Simulation summary

Q: What does our DFT code (PBEsol) give for Si: silicon with 2 Pd and 1 H added, in charge state +1, structure 9fdef4?
A: The energy change from the start is 0.38 eV.

Q: What does HSE06 hybrid DFT give for KBa<sub>2</sub>AlTe<sub>4</sub> (I-42m)?
A: The theoretical E<sub>g</sub>^dir is 2.42 eV.

Task: estimate the HSE06+D3 result for CuBe<sub>2</sub>GaSe<sub>4</sub> (I-42m).
Answer: formation energy per atom -0.74 eV atom⁻¹

Task: estimate the r2SCAN meta-GGA result for Ni2Pd2Bi3Sb (Pmm2).
Answer: crystallographic density D<sub>x</sub> 10.93 g/cc, energy relative to competing phases 48 meV/atom and cohesive energy E<sub>c</sub> 3.53 eV atom⁻¹

Task: estimate the DFT (PBEsol) result for CH3 on Si(111) at +2.5% strain.
Answer: ΔE<sub>graft</sub> 0.382 eV per site

Task: estimate the VASP (PBEsol with hybrid band edges) result for ZnTe:Li,Al ([Li] = 10^20.7 cm⁻³, [Al] = 10^20.7 cm⁻³) grown at 1000 °C with anion share 0.4.
Answer: log10 hole carrier concentration (cm-3) 17.20, base-10 logarithm of the equilibrium solubility in cm⁻³ 21.20 and chemical-potential supersaturation -0.143 eV

Q: What does PET-MAD, on structures that it relaxed and DFT didn't give for a Th<sub>2</sub>RuPdSb<sub>4</sub>(001) slab (P-4m2) (remark: on the Th side of (001), nearest to Th)?
A: The activation energy for dissociative chemisorption of N<sub>2</sub>(g) (ML potential energies and geometries) is 1.08 eV, the energy barrier for N<sub>2</sub>(ads) dissociation from a machine learning force field (MLFF), with structures optimised by the same model is 1.46 eV, the MLIP transition-state energy for N<sub>2</sub> dissociation on MLIP-relaxed structures is 1.08 eV and the MLIP energy of adjacent coadsorbed N<sub>2</sub> fragments (MLIP-relaxed structures) is -0.70 eV.

Q: What does VASP (r2SCAN) with the Fermi model give for 60 nm of germanium doped to 1×10²⁰ cm⁻³ with arsenic over a background gallium concentration of 1×10¹⁷ cm⁻³ following a 0.004 s anneal at 700 °C?
A: The N<sub>active</sub> at the surface is 1.85 10¹⁹ cm⁻³.

Experimentally, Cu3SbS4 (I-42m) has a formation enthalpy of -248 kJ/mol (powder, 298 K, EMF).
Q: What does r2SCAN+rVV10 give for famatinite Cu<sub>3</sub>SbS<sub>4</sub> (I-42m)?
A: The formation energy per atom is -0.31 eV atom⁻¹.

As measured, BeO (P63mc) has a band gap of 10.6 eV (wurtzite).
Task: estimate the HSE06 hybrid DFT result for α-BeO.
Answer: theoretical electronic band gap 9.63 eV

Task: estimate the learned potential, on a structure that it relaxed and DFT didn't result for the (10-10) surface of WMoC2 (P-6m2).
Answer: machine-learning force field (MLFF) adsorption energy ΔE<sub>ads</sub> of N at a geometry relaxed only with the MLFF -1.28 eV

Task: estimate the BEEF-vdW result for Ba<sub>5</sub>Nb<sub>2</sub>O<sub>10</sub> (C2).
Answer: theoretical electronic band gap 2.91 eV